DFT results

When SrBiSbO6 [P312] (at 5 GPa) is calculated with PET-OMat-S (machine-learned potential), the volume is 15 Å³/atom.
When Zn2SSe [R3m] is calculated with PET-OMat-S (machine-learned potential), the volume is 22 Å³/atom.
We ran PET-OMat-S (machine-learned potential) on 4H-SZn [P6_3mc, No. 186] (initial symmetry P63mc, configuration 2) and found that its volume is 20 Å³/atom. As measured, it has a volume of 19.81 Å³/atom (4-layer polytype, diffraction).
We ran DFT-PBEsol on cubic AlFe2Mo [Fm-3m, No. 225] (remark: not the ground state) and found that its volume is 12 Å³/atom.